We ran DFT-LDA on MnPSe₃ [R3̄, #148] (applied [112̄0]–[11̄00] shear of +4.5%) and found that its largest spin moment on one atom is 3.958 μB. In experiments on unstrained MnPSe3 (layered rhombohedral, R-3), the ordered moment is 4.666 μB (powder, for Mn, 15 K, neutron magnetic PDF).
When HfW3Mo2N6 [C2/m] is calculated with DFT (PBE), the shortest distance from Mo to its first shell of neighbours is 2.169 Å and the longest distance from Mo to its first shell of neighbours is 2.276 Å.
We ran r²SCAN+D3(BJ)-ATM on ZnO and found that its volume is 11.7 Å³ per atom. As measured, it has a volume of 11.80 Å³/atom (diffraction).
When hcp La [P6₃/mmc, #194] (ε_biax = -0.8% in the (0001) plane) is calculated with r2SCAN meta-GGA, the volume is 37.6 Å³ per atom. When unstrained La (Fm-3m) is measured, the volume is 37.03 Å³/atom (diffraction).
We ran r2SCAN meta-GGA on OsFe₃B₄ [Pm, #6] (remark: doubtful: it includes the strain energy of another functional's geometry) and found that its formation energy is -0.17 eV per atom.
When PbAl₂ZrO₆ [R32, #155] is calculated with r2SCAN meta-GGA, the electron effective mass is 1.34 electron masses.
We ran PW91 on a sheet of SnSe (biaxial strain ε∥ = -1%) and found that its electron affinity is 3.46 eV.
We ran DFT (PBEsol) on A15 V3Si [Pm-3n] (remark: doubtful: the average over energy may be far from the value at the Fermi level itself, and can even change the other way) and found that its density of states within about 0.2 eV of the Fermi level is 1.509 states/eV per atom.
When B2 RuAl [Pm3̄m, #221] (under uniaxial strain of -1.5% in the [001] direction) is calculated with DFT (PBEsol), the volume is 13.1 Å³ per atom. When unstrained RuAl (Pm-3m) is measured, the volume is 13.39 Å³/atom (diffraction).
When LuS [P63/mmc] is calculated with DFT (PBE), the density of states within about 0.2 eV of the Fermi level is 0.603 states/eV per atom, the mean Fermi velocity is 4.590 10⁵ m/s and the energy relative to the rocksalt structure is 87.64 meV/atom.
When MgSnN₂ [P3m1, #156] is calculated with PW91, the shear modulus (Hill average) is 54.14 GPa, the Young's modulus (Hill average) is 139.4 GPa, the elastic constant C11 is 189.3 GPa, the elastic constant C12 is 82.41 GPa, the elastic constant C13 is 61.99 GPa and the elastic constant C33 is 190.9 GPa.
When TaVS₂Se₂ [P3m1, #156] is calculated with PBE+D3(BJ), the magnetic moment is 0.15 μB per atom.